When ScPb2TaO6 (space group Pmm2) (under uniaxial strain of -2% in the [001] direction) is calculated with LDA, the theoretical band gap is 2.44 eV. When La2AlGaO6 (space group R-3) is calculated with BLYP, the theoretical band gap is 4.40 eV. We ran HSE06@PBE on GeO2 (space group Cc) (+1.5% biaxial strain in the (001) plane, other dimensions held) and found that its theoretical band gap is 5.11 eV. Measurements on unstrained GeO2 (rutile, P42/mnm) find a band gap of 4.68 eV (10 K, optical absorption). We ran PBE0 on Sc2YAlO6 (space group P-6m2) and found that its theoretical band gap is 5.89 eV. We ran r²SCAN on a 2D sheet of MoSSe and found that its theoretical band gap is 1.63 eV. When Al2PAs (space group P3m1) is calculated with HSEsol, the theoretical band gap is 1.83 eV. When Cs2ClBr (space group R-3m) is calculated with PBEsol, the theoretical band gap is 4.50 eV. We ran GW (G0W0@PBE) on AlB3P4 (space group P-43m) (under uniaxial strain of +4.5% in the [111] direction) and found that its theoretical band gap is 1.27 eV. When BaSnO2 (space group P4mm) is calculated with LDA, the theoretical band gap is 0.80 eV. We ran PBEsol on MnFe2Pd4Ni5 (space group Pmm2) ((100)-plane biaxial strain: -1.2%) and found that its theoretical band gap is 0.00 eV. We ran rSCAN on ZrO2 (space group P42/nmc) (+0.8% uniaxial strain along [100]) and found that its theoretical band gap is 4.61 eV. Measurements on unstrained ZrO2 (tetragonal, P42/nmc) find a band gap of 5.8 eV. We ran r²SCAN on Pb4SnS3Se2 (space group I4mm) and found that its theoretical band gap is 0.21 eV. When CdV2O6 (space group Fm-3m) (at 15 GPa) is calculated with LDA (remark: doubtful: the gap is so narrow that the bands may be crossed or inverted), the theoretical band gap is 0.03 eV. We ran LDA on Al3B4N7 (space group Cm) (P = 4 GPa) and found that its theoretical band gap is 2.45 eV. We ran HSE06@PBE on Mg3Zn3S5Te (space group P3m1) and found that its theoretical band gap is 1.32 eV. When InGaPAs (space group P3m1) (under uniaxial strain of -1% in the [0001] direction) is calculated with HSE06@PBE, the theoretical band gap is 0.78 eV. We ran PBEsol on HfZrO4 (space group I4_1/a) and found that its theoretical band gap is 4.26 eV. When tetragonal HfO2 is calculated with GW (G0W0@PBE), the theoretical band gap is 6.17 eV. In the lab, HfO2 (phase not stated) shows a band gap of 6.0 eV. When cubic BaZrO3 (space group Pm-3m) (+1.5% biaxial strain in the (001) plane) is calculated with GW (G0W0@PBEsol), the theoretical band gap is 4.53 eV. In the lab, unstrained BaZrO3 (cubic perovskite, Pm-3m) shows a band gap of 5.3 eV. We ran PBE on H4MnO2Cl2 (space group C2/m) and found that its theoretical band gap is 1.90 eV. When TiSnTe4 (space group P2/m) (under uniaxial strain of -2% in the [010] direction) is calculated with vdW-DF-cx, the theoretical band gap is 0.00 eV. We ran HSE06@PBE on HfPbSi2O8 (space group Imm2) (P = 5 GPa) and found that its theoretical band gap is 3.34 eV. When In3GaAlP5 (space group R3m) is calculated with LDA, the theoretical band gap is 0.82 eV. When LiVF4 (space group I41/a) (spins ferromagnetic) is calculated with r²SCAN, the theoretical band gap is 2.26 eV. When Ir3AgCu4Al8 (space group Cm) ((100)-plane biaxial strain: -0.5%) is calculated with PBE, the theoretical band gap is 0.00 eV. We ran HSE06@PBE on stishovite (SiO2) (space group P42/mnm) (+1.2% shear strain between [001] and [100]) and found that its theoretical band gap is 7.16 eV. When unstrained SiO2 (P42/mnm) is measured, the optical gap is 8.75 eV (single crystal, 290 K, optical absorption threshold). When Mn9InGa2 (space group P-62m) ((0001)-plane biaxial strain: +1%) is calculated with LDA, the theoretical band gap is 0.00 eV. We ran PBE0@PBE on a 2D sheet of Bi3SbSe6 and found that its theoretical band gap is 1.84 eV. We ran PBE0@PBE on InGa2AlO6 (space group R3) (R3-type order, 100% pairs of dissimilar atoms) and found that its theoretical band gap is 4.68 eV. When ZrNbSi2 (space group Pmmm) (P = 7.5 GPa) is calculated with PBEsol, the theoretical band gap is 0.00 eV. When FePd3PtNi3 (space group P-4m2) (at the lattice parameters of FeCo3PtNi3) is calculated with PBE, the theoretical band gap is 0.00 eV. We ran PBE on Cs2AuAsBr6 (space group Fm-3m) (on the lattice of Cs2AuAsCl6) and found that its theoretical band gap is 0.00 eV.